First-principles data

r²SCAN run on Mg4O3S (I-42m), at 12 gigapascals (remark: without LO-TO splitting) finished: highest-frequency Γ mode without LO–TO splitting = 613 cm^-1
HSE06 run on mercury tin zinc telluride HgSnZn2Te4 (C2/m) (remark: without LO-TO splitting) finished: highest-frequency Γ mode without LO–TO splitting = 145 cm^-1
rVV10 run on GeSbTe3 (P21/m), at 2 gigapascals (remark: without LO-TO splitting) finished: highest-frequency Γ mode without LO–TO splitting = 173 cm^-1
SevenNet-l3i5 (machine-learned potential) run on tantalum cobalt germanide TaCoGe (P4/nmm), uniaxial [001] strain of +1.5% (remark: without LO-TO splitting) finished: highest-frequency Γ mode without LO–TO splitting = 281 cm^-1
MACE-MPA-0 (machine-learned potential) run on cesium niobium bismuth oxide Cs3Nb2BiO9 (P-3m1) (remark: without LO-TO splitting) finished: highest-frequency Γ mode without LO–TO splitting = 642 cm^-1
PET-OMAD-S (machine-learned potential) run on BaCaAgAu2 intermetallic (I-4m2) (remark: without LO-TO splitting) finished: highest-frequency Γ mode without LO–TO splitting = 189 cm^-1
PET-OMat-S (machine-learned potential) run on CsLaSeTe (R3m) (remark: without LO-TO splitting) finished: highest-frequency Γ mode without LO–TO splitting = 145 cm^-1
SevenNet-0 (machine-learned potential) run on HfPdAgAl intermetallic (F-43m), at 5 gigapascals (remark: without LO-TO splitting) finished: highest-frequency Γ mode without LO–TO splitting = 243 cm^-1
r²SCAN run on potassium indium fluoride K2InF5 (P4/mmm) (remark: without LO-TO splitting) finished: highest-frequency Γ mode without LO–TO splitting = 580 cm^-1
r²SCAN run on L12 Pt3Sn (Pm-3m), -1% (001) biaxial strain (remark: without LO-TO splitting) finished: highest-frequency Γ mode without LO–TO splitting = 177 cm^-1
PBEsol run on SSbZn (Pmn21) (remark: without LO-TO splitting) finished: highest-frequency Γ mode without LO–TO splitting = 353 cm^-1
r²SCAN run on barium lanthanum cobalt oxide BaLaCoO4 (I4mm) (remark: without LO-TO splitting) finished: highest-frequency Γ mode without LO–TO splitting = 603 cm^-1
MACE-MPA-0 (machine-learned potential) run on TiZn2Si (P4/mmm), +1% biaxial strain in the (001) plane (remark: without LO-TO splitting) finished: highest-frequency Γ mode without LO–TO splitting = 283 cm^-1
PBEsol run on barium technetium hydride Ba2TcH7 (Cm), +2.25% shear deformation between [001] and [010] (remark: without LO-TO splitting) finished: highest-frequency Γ mode without LO–TO splitting = 1939 cm^-1
HSEsol run on Ta5Co intermetallic (Cmmm) (remark: without LO-TO splitting) finished: highest-frequency Γ mode without LO–TO splitting = 216 cm^-1
MACE-MPA-0+D3(BJ) (machine-learned potential) run on CdI2-type S2Si (remark: without LO-TO splitting) finished: highest-frequency Γ mode without LO–TO splitting = 490 cm^-1 [measured: S2Si (bulk chain structure of edge-sharing tetrahedra, Ibam): highest zone-centre phonon = 630 cm⁻¹ (Raman)]
PBEsol run on AsIrTe (P213) (remark: without LO-TO splitting) finished: highest-frequency Γ mode without LO–TO splitting = 249 cm^-1
r²SCAN run on ordered Ba0.5Ca0.5As (P-6m2), +2% strain along the [1-100] axis, no transverse cell relaxation (remark: without LO-TO splitting) finished: highest-frequency Γ mode without LO–TO splitting = 226 cm^-1
HSE06 run on Sr4AsP11 (P1) (remark: without LO-TO splitting) finished: highest-frequency Γ mode without LO–TO splitting = 489 cm^-1
HSE06 run on RuO2 (P42/mnm), -1.5% biaxial strain in the (001) plane (remark: without LO-TO splitting) finished: highest-frequency Γ mode without LO–TO splitting = 760 cm^-1 [measured: unstrained RuO2 (rutile, P42/mnm): highest zone-centre phonon = 715 cm⁻¹ (B2g, highest of Raman-active modes only, Raman scattering)]
r²SCAN run on B2 MnNi, uniaxial [110] strain of -0.8% (remark: without LO-TO splitting) finished: highest-frequency Γ mode without LO–TO splitting = 264 cm^-1
r²SCAN run on Ti2N2O (I4/mmm), on the lattice of Zr2N2O (remark: without LO-TO splitting) finished: highest-frequency Γ mode without LO–TO splitting = 480 cm^-1
PET-OMat-S (machine-learned potential) run on SrLa2Ga3 intermetallic (P4/mmm) (remark: without LO-TO splitting) finished: highest-frequency Γ mode without LO–TO splitting = 124 cm^-1
r²SCAN run on Pb4GeSn3 (Amm2) (remark: without LO-TO splitting) finished: highest-frequency Γ mode without LO–TO splitting = 189 cm^-1